Simulation summary

Formula  Symmetry  Case  Functional  Remark  Result  experimental value
CdZn3SeSTe2  P3m1  1 + 1 superlattice  DFT (LDA)  -  highest Γ-point phonon frequency of the simulation cell 296.6 1/cm  -
Ni2Co2RuFe  No. 6  superlattice with a 1 + 1 repeat  DFT (PBE)  -  average volume per atom 11.6 Å3/atom  -
WSeTe  -  freestanding sheet, two monolayers in the same orientation, tellurium above selenium  SCAN  -  calculated minimum direct energy gap 0.820 eV  -
BaSrZn2N2F2  P4mm  1 + 1 superlattice  WC  -  calculated energy band gap 1.23 eV  -
MoS2  -  sheet, two layers, turned 180°, S over Mo  non-SCC DFTB+LJ (tight binding)  -  calculated energy band gap 2.00 eV  -
Rh  -  -  PET-OMat-S (machine-learned potential)  -  average volume per atom 14.0 Å3/atom  volume 13.75 Å³/atom (diffraction)
Al2AsP  No. 160  superlattice with a 2 + 2 repeat  SevenNet-0 (machine-learned potential)  -  average volume per atom 22.1 Å3/atom  -
Ta2ZrHfS8  No. 10  -  r²SCAN+rVV10  -  DOS near EF (about ±0.4 eV) 0.335 states/eV per atom  -
YAuZn  I4mm  -  PET-OMAD-S (machine-learned potential)  -  E_f -0.56 eV/atom  -
TiS2  -  freestanding sheet, parallel-stacked bilayer with S directly above non-interfacial S  LDA (VWN)  doubtful  DOS near EF (about ±0.2 eV) 0.161 states/eV per atom  -
ScSbSe2Te  -  freestanding sheet, bilayer, parallel stacking, Te above subsurface Se  revTPSS  doubtful  WF 3.85 eV  -
PbSnSTe  R3m  -  DFT (PBEsol)  doubtful: the gap is so narrow that the bands may be inverted  directional harmonic mean hole mass ⟨1/mh*⟩⁻¹ 0.097 m_e  -
A15 Mo3Pt  Pm-3n  -  PET-MAD-S 1.6 (machine-learned potential)  -  average volume per atom 15.5 Å3/atom  volume 15.50 Å³/atom (diffraction)
WO2  -  freestanding sheet, bilayer, 0° twist, O at the hollow site  PBE0@PBE  -  calculated minimum direct energy gap 3.121 eV  -
SnTaS4  No. 10  -  DFT (PBE)  -  DOS near EF (about ±0.4 eV) 0.320 states/eV per atom  -
PtMnSe2  No. 51  -  DFT (PBE)  -  net magnetization 0.81 μB per atom  -
TiZrO4  No. 18  -  DFT (PBEsol)  -  calculated energy band gap 2.75 eV  TiZrO4 (alloy, Pbcn): band gap 3.65 eV (diffuse reflectance at room temperature)
ZrHfC2  No. 12  -  WC  -  DOS near EF (about ±0.4 eV) 0.156 states/eV per atom  -
CaBrCl  No. 10  superlattice with a 1 + 1 repeat  DFT (LDA)  -  average volume per atom 28.3 Å3/atom  -
GaSe  -  freestanding sheet, bilayer, 0° twist, Se at the hollow site  PBEsol+D3(BJ)  -  electron affinity 4.04 eV  -
Si3H  -  sheet, two layers, parallel, H over a hollow  PBE0@PBE  -  calculated minimum direct energy gap 2.764 eV  -
K4BrClI2  No. 8  superlattice with a 1 + 1 repeat  DFT (PBEsol)  doubtful: it includes the strain energy of another functional's geometry  E_f -1.75 eV/atom  -
Ag2PdSn  Pmn21  -  DFT (PBEsol)  -  average volume per atom 17.1 Å3/atom  -
NbTaSi2C4  No. 156  superlattice with a 1 + 1 repeat  DFT (PBE)  doubtful: it includes the strain energy of another functional's geometry  E_f 0.08 eV/atom  -
Hf2N  P42/mnm  -  DFT (PBE)  -  DOS near EF (about ±0.4 eV) 0.420 states/eV per atom  -
CdBr2  -  freestanding sheet, two monolayers stacked with a 180° twist, bromine above bromine  HSEsol  -  electron affinity 3.80 eV  -
WSeS  No. 187  superlattice with a 4 + 4 repeat  PBE+D3(BJ)  -  electron effective mass 0.56 m_e  -
MgSiS3  -  freestanding sheet, two monolayers stacked with a 180° twist, sulfur above sulfur  DFT (LDA)  -  DOS near EF (about ±0.2 eV) 0.323 states/eV per atom  -
GaTe  -  freestanding sheet, two monolayers in the same orientation, tellurium above gallium  LDA (VWN)  -  calculated minimum direct energy gap 1.156 eV  -
MoSSe  -  sheet, two layers, parallel, S over Se  DFT (LDA)  doubtful  ionisation energy 4.91 eV  -
Hf2TiSnC2O2  Pm  1 + 1 superlattice  DFT (PBEsol)  -  DOS near EF (about ±0.4 eV) 0.260 states/eV per atom  -
CdMgCu2Be8  No. 115  superlattice with a 1 + 1 repeat  DFT (PBEsol)  doubtful: it includes the strain energy of another functional's geometry  E_f 0.01 eV/atom  -